First-principles data

With MACE-MPA-0 (machine-learned potential), we obtain for orthorhombic Zr2ScKO6 (Pmm2, No. 25) (remark: without LO-TO splitting) a highest optical phonon frequency at Γ of 748 cm^-1.

With DFT (PBEsol), we obtain for B1 strontium telluride a formation enthalpy of -1.73 eV/atom.

Calculations on monoclinic Ni3CoSiGe3 (Pm, No. 6) with DFT (PBEsol) yield an average volume per atom of 12.7 Å3/atom.

With DFT (PBEsol), we obtain for Fe2GaN (P21) (+3% biaxial strain in the (010) plane) a net magnetization of 0.46 μB per atom.

With DFT (PBE), we obtain for Rh3Cu3Al2 (R-3m) (at 8 GPa) a ΔV/V0 of -4.702 %.

Calculations on tetragonal AgTa (P4/nmm, No. 129) with rev-vdW-DF2 yield a computed E_gap of 0.00 eV.

With DFT (r2SCAN), we obtain for CuAu-ordered copper indium diselenide (under biaxial strain of -2% in the (001) plane) an average volume per atom of 24.2 Å3/atom. In the lab, unstrained CuInSe2 (I-42d) shows a volume of 24.29 Å³/atom (diffraction).

With DFT (r2SCAN), we obtain for orthorhombic B4PAs2Sb (Pmm2, No. 25) (remark: doubtful: it includes the strain energy of another functional's geometry) a formation enthalpy of -0.04 eV/atom.

Calculations on a 2D sheet of NiSBr (+6% uniaxial strain along the shortest lattice vector, other dimensions fixed) with revPBE yield an E_vac − EF of 5.42 eV.

With SevenNet-0+D3(BJ) (machine-learned potential), we obtain for monoclinic ordered AlAs0.75Sb0.25 (Cm, No. 8) a lowest q = 0 optical phonon frequency ν_opt (minus sign if imaginary) of 65.39 cm^-1.

Calculations on orthorhombic Cu2CsCl3 (Cmcm, No. 63) with DFT (r2SCAN) yield a formation enthalpy of -1.16 eV/atom.

With PET-OMat-S (machine-learned potential), we obtain for tetragonal GaBP2 (P-4m2, No. 115) (in the InBP2 lattice) a lowest q = 0 optical phonon frequency ν_opt (minus sign if imaginary) of 177.9 cm^-1.

With DFT (r2SCAN), we obtain for trigonal HgZn5S3Te3 (P3m1, No. 156) (in the Cd5HgS3Te3 lattice) (remark: doubtful: the gap is so narrow that the bands may be crossed or inverted) a computed E_gap of 0.09 eV.

With PET-OMat-S (machine-learned potential), we obtain for orthorhombic Pd3Pt3GeSi2 (Amm2, No. 38) an average volume per atom of 15.1 Å3/atom.

Calculations on tausonite (strontium titanate) with MACE-MPA-0+D3(BJ) (machine-learned potential) yield an average volume per atom of 12.0 Å3/atom. Experiment gives SrTiO3 (Pm-3m) a volume of 11.85 Å³/atom (diffraction).

With rigid-ion Morse (force field), we obtain for rhombohedral ordered MgGe0.5Si0.5O3 (R3, No. 146) a Voigt–Reuss–Hill shear modulus of 88.35 GPa, an aggregate Young's modulus Y (VRH) of 230.1 GPa, a stiffness matrix element C11 of 382.3 GPa, a stiffness matrix element C12 of 158.6 GPa, a stiffness matrix element C13 of 88.75 GPa and a stiffness matrix element C33 of 327.3 GPa.